DFT results

At the DFT-LDA level, tetragonal Cl1 Cs2 Li1 O1 (P4/mmm, #123) shows a V/N of 25.3 Å³/atom.

At the HISS level, ilmenite-type LiNbO3 (R-3, #148) shows a V/N of 11.0 Å³/atom. Measurements on LiNbO3 (R-3) find a volume of 11.26 Å³/atom (diffraction).

According to HSE, cubic perovskite BaSiO3 (Pm-3m, #221) has a V/N of 10.8 Å³/atom.

According to PET-MAD-S 1.6 (machine-learned potential), rhombohedral ordered Si0.4Ge0.6 (R-3m, #166) has a V/N of 21.7 Å³/atom.

At the HSE level, cubic Cs1 N2 P1 (Fd-3m, #227) shows a V/N of 13.7 Å³/atom.

According to PET-OMat-S (machine-learned potential), orthorhombic Ni3 Ti1 (Fmmm, #69) has a V/N of 11.7 Å³/atom. Experiment gives Ni3 Ti1 (P63/mmc) a volume of 11.67 Å³/atom (diffraction).

At the HISS+SOC level, monoclinic Cu2 S1 Te2 (C2/m, #12) shows a V/N of 22.9 Å³/atom.

According to DFT-LDA, hexagonal Al5 C3 N1 (P63mc, #186) has a V/N of 11.1 Å³/atom. In experiments on Al5 C3 N1 (P63mc), the volume is 11.22 Å³/atom (diffraction).

At the M06-SX level, BeCu2Br4 (I-42m) shows a V/N of 23.7 Å³/atom.

At the r²SCAN level, tetragonal ordered Cd0.25Mg0.75O (P-4m2, #115) shows a V/N of 12.9 Å³/atom.

According to HSE, NiAuTe (P4/nmm) has a V/N of 18.3 Å³/atom.

At the AM05 level, cubic Ga1 O1 Sc3 (Pm-3m, #221) shows a V/N of 16.0 Å³/atom.

According to PET-OMat-S (machine-learned potential), SnSi2 (I41/amd) has a V/N of 25.1 Å³/atom.

At the N12 level, TiPtZn (P4/nmm) shows a V/N of 15.4 Å³/atom.

According to r²SCAN, monoclinic Cd3 S1 Te4 Zn2 (Cm, #8) (-2.4% (010) biaxial strain) has a V/N of 29.5 Å³/atom.

At the DFT-LDA level, CaAg2P (Cm) shows a V/N of 20.9 Å³/atom.

At the HSE level, HfNbCr4 (F-43m) (-1.5% biaxial strain in the (110) plane) shows a V/N of 13.8 Å³/atom.

According to GGA-PBEsol, rhombohedral Ca1 I1 Sb1 Sr1 (R3m, #160) has a V/N of 35.9 Å³/atom.

At the rVV10 level, monoclinic Bi1 Co1 S4 (C2/m, #12) shows a V/N of 20.7 Å³/atom.

At the PET-OMat-S+D3(BJ) (machine-learned potential) level, monoclinic Bi1 O4 Y1 (P2/c, #13) shows a V/N of 13.3 Å³/atom.

According to HSE06+D3, orthorhombic N2 O1 (Pnma, #62) has a V/N of 16.1 Å³/atom.

According to SevenNet-0 (machine-learned potential), orthorhombic Al2 In3 P4 Sb1 (Imm2, #44) (uniaxial strain ∥ [100]: +1.6%) has a V/N of 26.0 Å³/atom.

According to r²SCAN, trigonal Ag2 Ba1 Se1 Te1 (P3m1, #156) has a V/N of 29.1 Å³/atom.

At the optB86b-vdW level, Mg2CuAu4 (I4/mmm) shows a V/N of 17.7 Å³/atom.

According to HSE, rhombohedral Co1 Hf1 Ni1 Si3 (R3m, #160) (at 8 GPa) has a V/N of 13.8 Å³/atom.

At the HSEsol level, orthorhombic Cu1 Ir1 Ti1 (Cmcm, #63) (at 5 GPa) shows a V/N of 13.3 Å³/atom.

At the Tersoff (force field) level, orthorhombic ordered Si0.5Ge0.5 (Fmmm, #69) (remark: doubtful: it relaxed to a cell whose proportions differ from the given one's by over 8%) shows a V/N of 22.6 Å³/atom.

At the r²SCAN level, rhombohedral Al3 Pt1 Ti2 (R-3m, #166) shows a V/N of 15.6 Å³/atom.

At the GGA-PBEsol level, rhombohedral Cu2 Ga2 O5 (R3m, #160) shows a V/N of 10.8 Å³/atom.

At the HSE06+D3(BJ) level, HgHBr (P1) shows a V/N of 24.8 Å³/atom.

At the r²SCAN level, tetragonal La1 Sr4 Zn1 (P4/mmm, #123) shows a V/N of 43.3 Å³/atom.

According to r²SCAN, NbRuZn2 (P4/mmm) has a V/N of 14.8 Å³/atom.